Calculated properties

LuCoC (P4/nmm); r2SCAN; V/N 13.8 A^3/atom
monoclinic MgV2O6 (C2/m); r2SCAN+rVV10; calculated density 3.78 g/cm^3; formation energy ΔEcp relative to the most competing phases -13 meV/atom; E_coh 5.89 eV atom⁻¹
cubic Ni3GaAl3 (Ia-3d); r2SCAN; V/N 13.0 A^3/atom
γ′-Fe3PtN; r2SCAN; calculated density 10.99 g/cm^3; formation energy ΔEcp relative to the most competing phases -8 meV/atom; E_coh 5.11 eV atom⁻¹; DOS(EF) 0.66 per eV per atom
tetragonal Cu3AsP (P4/nmm); r2SCAN+rVV10; V/N 14.6 A^3/atom
GaSi2Sb (Pm); r2SCAN+rVV10; magnetic moment 0.00 μB/atom
hexagonal CaLaNi6Cu4 (P6/mmm); PBEsol; E_f -0.18 eV atom⁻¹
rhombohedral FePd3Al4 (R3); r2SCAN; calculated density 7.10 g/cm^3; E_coh 4.59 eV atom⁻¹; DOS(EF) 0.412 per eV per atom
Cu2FeGaRh2O7 (R3m); r2SCAN+U; E_f -1.23 eV atom⁻¹
orthorhombic Cu2Se3 (Pnnm); r2SCAN+rVV10; calculated density 6.05 g/cm^3; formation energy ΔEcp relative to the most competing phases 78 meV/atom; E_coh 3.36 eV atom⁻¹; DOS(EF) 0.45 per eV per atom
HfZr8Os3B12 (Pmm2); r2SCAN; bulk elastic modulus 236 GPa
ErNi4B (P6/mmm); r2SCAN; V/N 11.9 A^3/atom
triclinic TlCd3O(OH)4F3 (P1); r2SCAN+rVV10; G-modulus 29 GPa; elastic modulus 79 GPa
tetragonal MnNi2 (I4/mmm), compare: mixture; LDA against the same mixture relaxed again; LDA decomposition energy (compound minus competing-phase mixture) 9 meV/atom
Ni2InAlO5 (C2/m); HSE06; E_f -1.96 eV atom⁻¹
KTP-type NaV(PO4)F; r2SCAN+U; G-modulus 48 GPa; elastic modulus 113 GPa
monoclinic CrTiF8 (P2_1); r2SCAN+U+rVV10; E_f -3.09 eV atom⁻¹
HfCuAg2 (Pmmn); r2SCAN; theoretical band gap Eg 0.00 eV
Ru2IrO7 (Pnna); r2SCAN+rVV10; magnetic moment 0.00 μB/atom
tetragonal PtSO4 (P4_2/m); HSEsol; E_f -1.06 eV atom⁻¹
tetragonal BaLa3O3 (P4/nmm); r2SCAN; V/N 23.6 A^3/atom
B6P (Cmcm); r2SCAN; magnetic moment 0.00 μB/atom
orthorhombic YRhWO6 (Pna2_1); r2SCAN; E_f -2.43 eV atom⁻¹
rhombohedral Ti6FeC7 (R-3); r2SCAN; bulk elastic modulus 258 GPa
CaZn2O3 (R-3m); r2SCAN; V/N 11.0 A^3/atom
monoclinic Y2Zn2Se5 (Cm); r2SCAN+rVV10; E_f -1.57 eV atom⁻¹
L21 Pd2TiSn; PBEsol; E_f -0.64 eV atom⁻¹
SrW4Ge (Amm2); r2SCAN; calculated density 12.12 g/cm^3; formation energy ΔEcp relative to the most competing phases 68 meV/atom; E_coh 6.43 eV atom⁻¹; DOS(EF) 0.44 per eV per atom
hexagonal RhOCl (P6_3mc); r2SCAN; magnetic moment 0.00 μB/atom
monoclinic FeGeTe3 (Pm); r2SCAN+rVV10; V/N 27.2 A^3/atom
rhombohedral ordered Zr0.5Ti0.5Mn2(01-12) surface (R3m); r2SCAN; γ_surf 2.12 J/m^2
MgZn3S4 (C2); HSE06; theoretical smallest direct gap 2.96 eV [measured: Zn0.75Mg0.25S (alloy, P63mc): band gap = 3.95 eV (film, 300 K, optical transmission)]